DFT results

Q: What does PBE+D3(BJ) give for a 2D form of GaSeTeTl in R3m (number of layers: 2)?
A: The mean distance to the nearest neighbour is 2.662 Å, the height between the outermost atoms is 13.65 Å and the mean spacing of the layers is 8.345 Å.

Task: estimate the HSE06@PBE result for a neutral missing O atom (VO) (site 3 of 3) in MgO<sub>3</sub>Zn<sub>2</sub> in Cmc2<sub>1</sub> (periodic cell with 24 atoms).
Answer: computed widest gap near the Fermi level 2.379 eV and computed gap between filled and empty levels 2.379 eV
In the lab, MgO3Zn2 (alloy, P63mc) shows a band gap of 3.99 eV (film, optical transmission).

Task: estimate the DFT-r2SCAN result for the (10-10) surface of KSnAs in P63mc (10.7 Å film).
Answer: mean distance to the nearest neighbour 2.884 Å, distance between the film's outermost nuclei 9.937 Å and shortest distance between two atoms 2.641 Å

Task: estimate the DFT-HSE06 result for the (10-11) surface of boron subarsenide (AsB<sub>6</sub>) (d<sub>slab</sub> = 9.7 Å) (remark: doubtful: the step to a band edge, which was taken from another method's bands, may not hold here).
Answer: computed smallest direct gap 0.852 eV
As measured, AsB6 (R-3m) has a smallest direct gap of 3.46 eV (film, room-temperature spectroscopic ellipsometry).

Task: estimate the DFT-PBEsol result for the (11-20) surface of CGeSi<sub>2</sub> in R3m (d<sub>slab</sub> = 8.4 Å).
Answer: work function 4.44 eV

Task: estimate the PET-MAD-S 1.6 (machine-learned potential) result for Bi substituting for Te (5-fold site) in Cu5ZnS4Te2 in P3m1 (1 in 6).
Answer: substitution energy 0.59 eV

Task: estimate the rev-vdW-DF2 result for As2S3 in C2/m.
Answer: volume 21.3 Å³ per atom
When As2S3 (P21/c) is measured, the volume is 23.14 Å³/atom (diffraction).

Q: What does DFT-PBE give for Br<sub>3</sub>Cl<sub>3</sub>Rb<sub>2</sub>Sn in Fmm2 (remark: doubtful: the cell and its end members may not have kept one structure)?
A: The energy of mixing from Rb2SnCl6 and Rb2SnBr6 in the Fm-3m structure is 3.754 meV/atom.

Task: estimate the PET-OMat-S (machine-learned potential) result for a neutral missing In atom (VIn) (next to 1 As and 3 Sb) in AsIn<sub>2</sub>Sb in P3m1 (36-atom supercell, elemental reference states).
Answer: defect formation energy 2.11 eV

Task: estimate the DFT-PBEsol result for a neutral O vacancy in HfO2 in P42/nmc (48-atom cell).
Answer: largest shift of a host atom 0.251 Å

Task: estimate the HSE06@PBE result for a neutral S vacancy in InGaSSe in R3m (28-atom cell).
Answer: computed widest gap near the Fermi level 1.007 eV and computed gap between filled and empty levels 1.007 eV

Task: estimate the RPBE result for the (0001) surface of AgLi<sub>3</sub> in P6<sub>3</sub>/mmc (d<sub>slab</sub> = 9.3 Å).
Answer: work function 3.34 eV